First-principles data

orthorhombic ScTaO₄ (scandium orthotantalate) in Cmmm, biaxial ε_∥ = +1.6%, (001) plane
functional: PBEsol
volume: 12.1 Å³ per atom

orthorhombic Al₄PAs₃ in Amm2
functional: PBE
lowest optical phonon at the zone centre (negative if imaginary): 74.63 cm⁻¹
mean electronic relative permittivity: 9.171
long-wavelength refractive index (mean over directions): 3.028

trigonal SnHf₂O₆ in P-3m1
functional: PW91
theoretical band gap: 2.69 eV

rhombohedral Al₂PAs in R3m, biaxial ε_∥ = -1.2%, (0001) plane
functional: HSE06@PBE
theoretical band gap: 1.94 eV

monoclinic NbTaC in P2/m
functional: PBE
density of states within about 0.2 eV of the Fermi level: 0.309 states/eV per atom

monoclinic Ni₄PtCoFe₄ in Pm, biaxial ε_∥ = +3%, (001) plane
functional: PBEsol
density of states within about 0.2 eV of the Fermi level: 0.916 states/eV per atom
spin polarisation near the Fermi level: -60.77 %
largest spin moment on one atom: 2.851 μB

trigonal B₂NP in P3m1
functional: PET-OMat-S (machine-learned potential)
energy of formation: -0.28 eV per atom

WMoSe4 in Pmmn, -1% uniaxial strain along [010]
functional: PBE+D3(BJ)
remark: without LO-TO splitting
top optical phonon: 340 cm⁻¹

Cs5LiTe3 in P-62m, at 2 GPa
functional: PBE
theoretical band gap: 1.32 eV

HfSiO4 in P-6m2
functional: r2SCAN
density: 3.267 g/cm³
mean distance to the nearest neighbour: 1.694 Å
lattice constant a: 5.809 Å
lattice constant c: 9.411 Å
mean distance from the Hf site to its 4 nearest neighbours: 1.933 Å
measured: HfSiO4 (hafnon, zircon type, I41/amd): density 7 g/cm³

tetragonal HfZrO₄ in P-4m2, uniaxial strain ε = +1.2% along [110]
functional: PBE
energy relative to the unstrained cell: 1.926 meV/atom
uniaxial stress, positive in tension: 4.814 GPa

orthorhombic GaTlPAs in Pmm2
functional: PET-MAD-S 1.6 (machine-learned potential)
remark: without LO-TO splitting
top optical phonon: 307 cm⁻¹

rutile titanium(IV) oxide, under an applied pressure of 5 GPa
functional: PBE
theoretical band gap: 1.87 eV
measured: TiO2 (rutile, P42/mnm) at ambient pressure: band gap 3.0 eV

monoclinic SnGe₅Se₂Te₄ in Cm, under uniaxial strain of +2% in the [001] direction, other dimensions fixed
functional: HSE06@PBE
theoretical band gap: 0.74 eV

BSb in P-6m2
functional: rev-vdW-DF2
shear modulus (Hill average): 29.17 GPa
Young's modulus (Hill average): 72.87 GPa
elastic constant C11: 250.1 GPa
elastic constant C12: 84.09 GPa
elastic constant C13: 0.50 GPa
elastic constant C33: 22.23 GPa

monoclinic Mg₄CaBaAs₄ in P2/m, biaxial ε_∥ = -0.8%, (001) plane
functional: PET-OMAD-S (machine-learned potential)
energy relative to the unstrained cell: 0.952 meV/atom
mean in-plane stress, positive in tension: -0.780 GPa

ZnO in P42/mnm, +2% uniaxial strain along [001], other dimensions held
functional: PBE
remark: doubtful
static permittivity: 10.8
measured: unstrained ZnO (P63mc): static permittivity 9 (300 K, bulk)

tetragonal PtRuCo₆C₂ in P4/mmm
functional: PBEsol
remark: doubtful
net moment: 0.70 μB per atom

tetragonal AlCo₂W in P4/mmm, keeping the NbCo₂Al lattice
functional: MACE-MPA-0 (machine-learned potential)
remark: without LO-TO splitting
top optical phonon: 267 cm⁻¹

Ge5C3 in P-43m, +2% uniaxial strain along [001], other dimensions held
functional: B3LYP
theoretical smallest direct gap: 0.547 eV

wurtzite zinc telluride
functional: PBEsol
bulk modulus: 50 GPa
measured: ZnTe (F-43m): bulk modulus 51 GPa

GaN (gallium mononitride), uniaxial strain ε = +2% along [0001]
functional: Stillinger-Weber (force field)
volume: 11.6 Å³ per atom
measured: unstrained GaN (P63mc): volume 11.52 Å³/atom (diffraction)

In4AlN3P2 in R3m
functional: PET-OMat-S (machine-learned potential)
elastic constant C44: 33.54 GPa
Poisson's ratio (Hill average): 0.338
Vickers hardness (empirical estimate): 4.810 GPa
longitudinal speed of sound in a polycrystal: 4.961 km/s
transverse speed of sound in a polycrystal: 2.455 km/s
elastic Debye temperature: 310.0 K

TiHfS₆, two-dimensional structure, ε_biax = +1% in plane
functional: HSE06
remark: doubtful
ionization potential: 6.35 eV

layered lithium nickel dioxide in R-3m, under biaxial strain of +1.5% in the (0001) plane, other dimensions fixed
functional: PBE
net moment: 0.25 μB per atom

tetragonal BaLi₂I₄ in P-42m
functional: PET-OMAD-S (machine-learned potential)
remark: without LO-TO splitting
top optical phonon: 296 cm⁻¹

cubic AuCa₂N in Fm-3m
functional: WC
remark: doubtful: the gap is so narrow that the bands may be inverted
mean electron mass: 0.15 electron masses

tetragonal IrCaSi₃ in I4mm
functional: PBEsol
density of states within about 0.2 eV of the Fermi level: 0.381 states/eV per atom

rhombohedral TlInS₂ (thallium indium sulfide) in R-3m
functional: RPBE
hole mass (harmonic mean over directions): 0.275 m_e

orthorhombic BiCdS₂Cl in Pnma, biaxial ε_∥ = -2%, (100) plane
functional: PBEsol
mean electron mass: 0.42 electron masses

CsCl-type LaHg in Pm-3m
functional: LDA
volume: 27.5 Å³ per atom
measured: volume 28.85 Å³/atom (diffraction)

monoclinic PtVSe₂Te₂ in Pm
functional: PBE+D3(BJ)
largest spin moment on one atom: 1.185 μB